Calculated properties

PBEsol predicts that Au7Ni2 in P-31m, #162 (-1% axial strain in the [1-100] direction) has a cell volume per atom of 15.6 Å³ per atom. LDA gives HfFePtSi2 in I-4m2, #119 (cell parameters taken from HfFeNiSi2) a theoretical energy band gap of 0.00 eV. PET-OMat-S (machine-learned potential) predicts that Hf4MnPd3 in P4/mmm, #123 has a cell volume per atom of 17.6 Å³ per atom. HSE06+D3 predicts that CI2Se4 in Pna2_1, #33 (at 6 GPa) has a theoretical minimum direct band gap of 1.956 eV and a reciprocal of the direction-averaged inverse hole effective mass of 1.451 m_0. HSE06 gives ScAgCu2F8 in I-4, #82 a cell volume per atom of 12.6 Å³ per atom. HSE06 gives 87R-silicon carbide in R3m, #160 (-1.5% axial strain in the [1-100] direction) a cell volume per atom of 10.2 Å³ per atom. Experimentally, unstrained SiC (R3m) has a volume of 10.34 Å³/atom (diffraction). r2SCAN+D3(BJ) gives Mo3S4Te2 in P3m1, #156 a ΔEf of -0.72 eV per atom. r²SCAN gives VAg2 in C2/m, #12 a cell volume per atom of 16.5 Å³ per atom. PBEsol gives NbB in I41/amd (at 10 GPa) a DOS within ~0.2 eV of EF of 0.259 states/eV per atom. PBEsol+DMFT gives RuFe2ZnC in P4/mmm, #123 (at 10 GPa) a largest persistent d-electron local moment in the paramagnet of 1.243 μ_B, a max. d-shell μ_inst of 2.010 μ_B and a mass enhancement m*/m of 3.284. HSE06 gives Ba2ZnAsSb in Cmc2_1, #36 (cell parameters taken from Sr2ZnAsSb) a mean nearest-neighbour (NN) spacing of 2.785 Å and a mean distance between the Ba site and its first-shell neighbors of 3.503 Å. PBEsol predicts that Cd5ZnS3Se3 in P3m1, #156 ((10-10) in-plane biaxial strain of -2.25%) has a cell volume per atom of 25.0 Å³ per atom. HSE06 gives Ag4Cd2SnGeS8 in Pm, #6 (at 4.5 GPa) a theoretical energy band gap of 1.74 eV. PBEsol+DMFT gives V6NO in R-3, #148 a largest persistent d-electron local moment in the paramagnet of 0.246 μ_B, a max. d-shell μ_inst of 1.874 μ_B and a mass enhancement m*/m of 1.359. WC gives CaAgBi in P4/nmm a cell volume per atom of 26.1 Å³ per atom. r²SCAN predicts that ZrSi2O6 in C2 has a ⟨dNN⟩ (Zr site, 4-fold coordination) of 1.958 Å. PBEsol predicts that Hg2SiTe4 in I-42m, #121 has a cell volume per atom of 33.1 Å³ per atom. PBEsol predicts that MgCdCu2O4 in Cmmm, #65 has a ΔEf of -1.13 eV per atom. r²SCAN predicts that Ta2VSiC4 in P3m1 has a cell volume per atom of 12.4 Å³ per atom. r²SCAN predicts that cubic cesium manganese trichloride has a ΔEf of -1.94 eV per atom. When CsMnCl3 (CsMnCl3-I, rhombohedral, R-3m) is measured, the formation enthalpy is -228.8 kcal/mol (298 K, solution calorimetry). HSE06 gives ScFe2CoC in P4/mmm, #123 a ΔEf of -0.08 eV per atom. MACE-MPA-0 (machine-learned potential) predicts that Mn3N in P-6m2 has a ΔEf of -0.25 eV per atom. In experiments on Mn3N (phase not stated), the formation enthalpy is -31.2 kcal/mol (298 K). HSE06 gives Au3Ni4In2 in C2/m, #12 ((001) in-plane biaxial strain of +1%) a cell volume per atom of 15.0 Å³ per atom. PBEsol predicts that Mg3CdHf4Pd6 in Pm, #6 has a ΔEf of -0.50 eV per atom.